With HSE06@PBE, we obtain for AlGaO3 (R3m) a calculated band gap of 3.64 eV. When AlGaO3 (alloy, R-3c) is measured, the band gap is 6.45 eV (film, XPS energy-loss onset).

With DFT-PBE, we obtain for YMnBi2 (I4/mmm) (+4.5% biaxial strain in the (100) plane) a volume of 27.4 Å³/atom.